1. LiHg2TlSe3S (Cm): PET-MAD-S 1.6 (machine-learned potential) bulk elastic modulus 38 GPa
2. Sr8Sb3As (Amm2, #38): DFT-PBEsol bulk elastic modulus 31 GPa
3. gold (Fm-3m, #225): DFT (LDA) bulk elastic modulus 196 GPa; vs observed: bulk modulus = 172.5 GPa (single crystal, 300 K, ultrasonic pulse-echo)
4. HgMg3O4 (C2/m, #12): DFT-PBEsol bulk elastic modulus 143 GPa
5. ScYP2 (R-3m, #166): PET-OMAD-S (machine-learned potential) bulk elastic modulus 91 GPa
6. YScN2 (P2/m, #10): DFT-PBEsol bulk elastic modulus 186 GPa
7. CrPbInF6 (P3, #143): rVV10 bulk elastic modulus 22 GPa
8. NaCdGaTe3 (Cm): MACE-MPA-0 (machine-learned potential) (remark: doubtful: the cell is unstable against strain in DFT) bulk elastic modulus 26 GPa
9. Lu2O2Te (P-3m1): MACE-MPA-0 (machine-learned potential) bulk elastic modulus 93 GPa
10. MoWNb2 (Fm-3m, #225): PET-MAD-S 1.6 (machine-learned potential) bulk elastic modulus 152 GPa
11. Sc2CdO4 (Fd-3m, #227): DFT-PBEsol bulk elastic modulus 153 GPa
12. Al3Cu2PdZrSc2 (Amm2, #38): PET-OMat-S (machine-learned potential) bulk elastic modulus 104 GPa
13. half-Heusler IrTiAs (F-43m, #216): DFT-PBEsol bulk elastic modulus 186 GPa
14. Pt3Cd2Si (R-3m, #166): DFT-PBEsol bulk elastic modulus 180 GPa
15. BeSr3N2O (P4/mmm, #123): hybrid DFT (HSE06) bulk elastic modulus 81 GPa
16. Cd7Se3Te4 (R3m): PET-MAD-S 1.6 (machine-learned potential) bulk elastic modulus 41 GPa
17. Co2ZrLaSi2 (P-3m1, #164): MACE-MPA-0 (machine-learned potential) bulk elastic modulus 116 GPa
18. Al3CuHf3Si2 (P-62m, #189): MACE-MPA-0 (machine-learned potential) bulk elastic modulus 148 GPa
19. Mg3HgZn2S2Se4 (P1): DFT-PBEsol bulk elastic modulus 56 GPa
20. MnCuYGe2 (I-4m2, #119): DFT-PBEsol bulk elastic modulus 109 GPa
21. TaWCN (P-6m2): SevenNet-0 (machine-learned potential) bulk elastic modulus 330 GPa
22. Sr4SnSi2GeO12 (P1): MACE-MPA-0 (machine-learned potential) bulk elastic modulus 56 GPa
23. Ti5AgPt4 (Pmmm, #47): MACE-MPA-0 (machine-learned potential) bulk elastic modulus 175 GPa
24. PbAgCs2F6 (Fm-3m, #225): SevenNet-l3i5 (machine-learned potential) bulk elastic modulus 46 GPa